First-principles data

Calculations on tetragonal strontium hafnate (P4/mbm) with PBEsol yield a ρ of 7.738 g/cm^3, a cell length a of 5.714 Å, a c of 4.129 Å and an average bond length from Hf to its 6 closest atoms of 2.064 Å. In the lab, SrHfO3 (orthorhombic perovskite, Pnma) shows a density of 7.6 g/cm³. With r2SCAN, we obtain for tetragonal CuNi5Sb2 (I4/mmm) a ρ of 9.701 g/cm^3, an average nearest-neighbor distance of 2.619 Å, a cell length a of 5.299 Å, a c of 7.321 Å, an average bond length from Ni to its 12 closest atoms of 2.629 Å and an average bond length from Cu to its 12 closest atoms of 2.629 Å. With r2SCAN, we obtain for monoclinic TaW7As8 (Cm) a ρ of 12.95 g/cm^3, an average nearest-neighbor distance of 2.552 Å, a cell length a of 12.30 Å, a lattice constant b of 6.849 Å, a c of 8.792 Å and a lattice parameter β (conventional cell) of 134.3 deg. Calculations on YGa3Cu4O8 (C2/m) with r2SCAN yield a ρ of 5.853 g/cm^3, an average nearest-neighbor distance of 1.895 Å, a cell length a of 23.52 Å, a lattice constant b of 3.116 Å, a c of 5.406 Å and a lattice parameter β (conventional cell) of 103.1 deg. With HSE06, we obtain for orthorhombic Cu2CdSiTe4 (Pmn2_1) a ρ of 5.711 g/cm^3, an average nearest-neighbor distance of 2.579 Å, a cell length a of 8.658 Å, a lattice constant b of 7.378 Å, a c of 7.082 Å and an average bond length from Te to its 4 closest atoms of 2.645 Å. Experiment gives Cu2CdSiTe4 (tetragonal, I-42m) a density of 5.8811 g/cm³ (calculated from X-ray cell). With PBEsol, we obtain for triclinic Li4Tl2Al2Se5S3 (P1) a ρ of 4.321 g/cm^3, an average nearest-neighbor distance of 2.385 Å, a cell length a of 6.902 Å, a lattice constant b of 6.929 Å, a c of 8.250 Å and an average bond length from Se to its 4 closest atoms of 2.529 Å. Calculations on orthorhombic gold(III) oxide (Fdd2) with HSE06 yield a ρ of 11.03 g/cm^3, an average nearest-neighbor distance of 1.966 Å, a cell length a of 10.51 Å, a lattice constant b of 12.82 Å, a c of 3.953 Å and an average bond length from Au to its 4 closest atoms of 2.008 Å. As measured, it has a density of 10.61 g/cm³ and a = 10.52, b = 12.827, c = 3.838 Å (diffraction, on the paper's own axes). Calculations on K3HSe2O8 (C2/m) with HSE06 yield a ρ of 2.938 g/cm^3, an average nearest-neighbor distance of 1.780 Å, a cell length a of 10.64 Å, a lattice constant b of 5.847 Å, a c of 8.351 Å and a lattice parameter β (conventional cell) of 118.5 deg. With HSE06, we obtain for Cs2CaCl4 (I4/mmm) a ρ of 2.915 g/cm^3, an average nearest-neighbor distance of 2.929 Å, a cell length a of 5.417 Å, a c of 17.38 Å and an average distance between each Cl atom and its closest neighbour of 2.722 Å. Calculations on orthorhombic YSc3Ge8 (C222) with r2SCAN yield a ρ of 5.525 g/cm^3, an average nearest-neighbor distance of 2.654 Å, a cell length a of 5.376 Å, a lattice constant b of 16.73 Å, a c of 5.378 Å and an average bond length from Y to its 12 closest atoms of 3.156 Å. With PBEsol, we obtain for monoclinic Hg2Zn6S6TeSe (Pm) a ρ of 5.631 g/cm^3, an average nearest-neighbor distance of 2.381 Å, a cell length a of 6.790 Å, a lattice constant b of 3.922 Å, a c of 13.40 Å and a lattice parameter β (conventional cell) of 99.76 deg. With HSE06, we obtain for cubic barium stannate a ρ of 7.197 g/cm^3, an average nearest-neighbor distance of 2.233 Å, a cell length a of 4.124 Å and an average bond length from Sn to its 6 closest atoms of 2.062 Å. As measured, it has a density of 7.232 g/cm³ (perovskite type, X-ray cell volume) and a = 4.108 Å (cubic perovskite). With r2SCAN, we obtain for TiAlCoCu2 (Cmcm) a ρ of 6.906 g/cm^3, an average nearest-neighbor distance of 2.510 Å, a cell length a of 4.239 Å, a lattice constant b of 13.96 Å, a c of 4.241 Å and an average bond length from Ti to its 14 closest atoms of 2.713 Å. With PBEsol, we obtain for monoclinic Pd8Cd7AuBi2 (C2) a ρ of 11.77 g/cm^3, an average nearest-neighbor distance of 2.816 Å, a cell length a of 9.974 Å, a lattice constant b of 9.053 Å, a c of 7.618 Å and a lattice parameter β (conventional cell) of 112.4 deg. With r2SCAN, we obtain for tetragonal LaRh2SiP (I4mm) a ρ of 7.891 g/cm^3, an average nearest-neighbor distance of 2.558 Å and an average bond length from Rh to its 4 closest atoms of 2.428 Å. With r2SCAN, we obtain for monoclinic Sc8P2As2BiSb3 (C2/m) a ρ of 5.235 g/cm^3, an average nearest-neighbor distance of 2.768 Å, a cell length a of 11.33 Å, a lattice constant b of 11.32 Å, a c of 7.957 Å and a lattice parameter β (conventional cell) of 134.6 deg. With PBEsol, we obtain for ZrTi5Pt4Ni2 (Pm) a ρ of 11.04 g/cm^3, an average nearest-neighbor distance of 2.562 Å, a cell length a of 5.183 Å, a lattice constant b of 4.234 Å, a c of 8.604 Å and a lattice parameter β (conventional cell) of 102.0 deg. Calculations on La4SbSe2S (Fmmm) with r2SCAN yield a ρ of 6.112 g/cm^3, an average nearest-neighbor distance of 3.048 Å, a cell length a of 8.745 Å, a lattice constant b of 12.37 Å, a c of 17.43 Å and an average bond length from Se to its 6 closest atoms of 3.090 Å. With r2SCAN, we obtain for Hf2Ta6Si3Ge (C2) a ρ of 13.24 g/cm^3, an average nearest-neighbor distance of 2.617 Å, a cell length a of 8.915 Å, a lattice constant b of 8.800 Å, a c of 5.113 Å and a lattice parameter β (conventional cell) of 90.03 deg. Calculations on monoclinic Sc4AsTe2Se2 (C2/m) with r2SCAN yield a ρ of 4.998 g/cm^3, an average nearest-neighbor distance of 2.696 Å, a cell length a of 12.34 Å, a lattice constant b of 5.742 Å, a c of 8.654 Å and a lattice parameter β (conventional cell) of 133.6 deg. With HSE06, we obtain for Cd3Zn2S5 (Cm) a ρ of 4.510 g/cm^3, an average nearest-neighbor distance of 2.409 Å, a cell length a of 13.40 Å, a lattice constant b of 4.011 Å, a c of 9.883 Å and a lattice parameter β (conventional cell) of 119.4 deg. With r2SCAN, we obtain for monoclinic Fe3WB4 (Pc) a ρ of 9.253 g/cm^3, an average nearest-neighbor distance of 2.000 Å, a cell length a of 4.232 Å, a lattice constant b of 4.234 Å, a c of 8.190 Å and a lattice parameter β (conventional cell) of 105.2 deg. Calculations on monoclinic BaSrRu2Te2O12 (C2) with HSE06 yield a ρ of 5.477 g/cm^3, an average nearest-neighbor distance of 2.012 Å, a cell length a of 12.32 Å, a lattice constant b of 9.073 Å, a c of 5.237 Å and a lattice parameter β (conventional cell) of 115.1 deg. Calculations on rhombohedral MgCr5TeSe7 (R3m) with r2SCAN yield a ρ of 5.136 g/cm^3, an average nearest-neighbor distance of 2.537 Å, a cell length a of 7.632 Å, a c of 18.55 Å, an average bond length from Te to its 4 closest atoms of 2.709 Å and an average bond length from Se to its 4 closest atoms of 2.551 Å.